First-principles data

As measured, LaAuSb2 (P4/nmm) has a = 4.434, c = 10.472 Å (tetragonal ZrCuSi2 type, powder XRD). We ran LDA on the lanthanum gold antimonide LaAuSb2 in P4/nmm and found that its unit-cell parameter a is 4.394 Å and its lattice constant c is 10.28 Å.
We ran PET-OMat-S+D3(BJ) (machine-learned potential) on a substitutional barium atom (Ba_Sr) in fcc Sr (1 in 27) and found that its energy of substitution is 0.02 eV.
When a (11-20) slab of yttrium copper telluride YCuTe2 in P3m1 (4.3 Å film) is calculated with LDA, the electron affinity χ is 3.60 eV.
We ran PBE on the silver barium fluoride AgBaF3 in Pm-3m (remark: doubtful: the gap is so narrow that the bands may be inverted) and found that its CBM effective mass is 0.43 m0.
When the tin platinum sulfide SnPt3S8 in P-3m1 is calculated with PBE+D3(BJ), the cell volume per atom is 18.6 Å³ per atom.
We ran PW91 on a (11-20) slab of magnesium zinc telluride MgZnTe2 in P3m1 (11.2 Å film) (remark: doubtful: it includes the strain energy of another functional's geometry) and found that its surface energy σ is 0.29 J m-2.
We ran MACE-MPA-0+D3(BJ) (machine-learned potential) on Sc4 Se3 Te3 in P2/m and found that its cell volume per atom is 25.9 Å³ per atom.
We ran PBE on Ge3 Hf2 N8 Si1 in Cm (remark: doubtful) and found that its hole effective mass (harmonic mean over directions) is 0.839 m0.